| compound | space group | system | method | remark | result | observed |
|---|---|---|---|---|---|---|
| Ti2PdAg | Fm-3m, cubic | same cell size and shape as Sc2PdAg | HSE | - | N(E) within ~0.2 eV of EF 0.483 states/eV per atom; degree of spin polarisation around EF -16.28 %; largest on-site spin moment 1.285 Bohr magnetons | - |
| Rb2PbCd2Te4 | C2/m, monoclinic | same cell size and shape as Rb2PbCd2Se4 | GGA-PBEsol | - | calculated minimum direct band gap 1.170 eV | - |
| Sr3Ga2SnGe | Imm2, orthorhombic | - | SevenNet-l3i5 (machine-learned potential) | - | E_f -0.58 eV per atom | - |
| FeNbF6 | Fm-3m, cubic | -1% isotropic strain within the (001) plane | PBEsol+SOC | - | magnetic moment 0.38 μ_B/atom | - |
| Al3PAsSb | P3m1, trigonal | - | r²SCAN | - | calculated energy band gap 0.59 eV | - |
| MgZrIrIn | F-43m, cubic | - | r²SCAN | - | CBM effective mass 1.06 m₀ | - |
| ZrNb3C3 | R3m, rhombohedral | under 1.5 GPa pressure | HSE | - | calculated energy band gap 0.00 eV | - |
| Ca2IrNi | R3m, rhombohedral | - | r2SCAN+D3(BJ) | - | crystallographic density Dx 5.256 g/cm3; ⟨dNN⟩ 2.668 Å; lattice parameter along the a axis 4.080 Å; unit-cell parameter c 21.76 Å; average distance from the Ca site to its 6 nearest neighbors 2.983 Å | - |
| CuGa3P2Te2 | P-4m2, tetragonal | - | MACE-MPA-0 (machine-learned potential) | - | lowest zone-centre optic mode frequency (negative when imaginary) 49.24 cm-1 | - |
| VW3 | P4/mmm, tetragonal | - | GGA-PBEsol | without LO-TO splitting | ω_max(Γ) 294 cm-1 | - |
| KGdTe2 | R-3m, rhombohedral | uniaxial [0001] strain of +0.8% | PET-OMat-S (machine-learned potential) | without LO-TO splitting | ω_max(Γ) 142 cm-1 | - |
| alpha-tin | - | - | GGA-PBEsol | - | volume 35.0 A^3/atom | volume = 34.19 Å³/atom (diffraction) |
| magnesium molybdate | I41/amd, tetragonal | - | GGA-PBEsol | - | volume 12.5 A^3/atom | MgMoO4 (C2/m): volume = 13.23 Å³/atom (293 K, diffraction) |
| GaN | P42/mnm | - | PET-OMAD-S (machine-learned potential) | - | vt (polycrystal) 3.779 km s⁻¹; θD from elastic constants 549.4 K | GaN (P63mc): transverse speed of sound = 4.444 km/s (single crystal, average of measured single-crystal elastic constants); GaN (wurtzite, P63mc): Debye temperature = 600 K |
| VNbAs2P2 | Cm | - | GGA-PBEsol | - | volume 15.6 A^3/atom | - |
| Al7GaC2O8 | Cm | - | r²SCAN | - | CBM effective mass 0.39 m₀ | - |
| MgZn4Se2Te3 | I-4m2 | - | HISS+SOC | - | calculated energy band gap 2.14 eV | - |
| Ca2Pt3Si | R-3m, rhombohedral | - | GGA-PBEsol | - | volume 17.6 A^3/atom | - |
| ordered CsNaCdTe1.5Se0.5 | C2, monoclinic | - | DFT-LDA | doubtful: it includes the strain energy of another functional's geometry | E_f -0.83 eV per atom | - |
| Au2ZnSnSTe3 | Cm, monoclinic | - | GGA-PBEsol | without LO-TO splitting | ω_max(Γ) 269 cm-1 | - |
| RuNiCuGa | F-43m | - | HSE | - | lowest zone-centre optic mode frequency (negative when imaginary) 196.6 cm-1 | - |
| Mn2InGa | P4/mmm | - | HSE | doubtful | E_f -0.05 eV per atom | - |
| MgIn2SnAs4 | I-42m, tetragonal | +1.5% isotropic strain within the (001) plane | GW (G0W0 from HSE06) | - | calculated minimum direct band gap 0.875 eV | - |
| Al2B3P4Sb | R3m, rhombohedral | - | optB88-vdW | - | CBM effective mass 0.37 m₀ | - |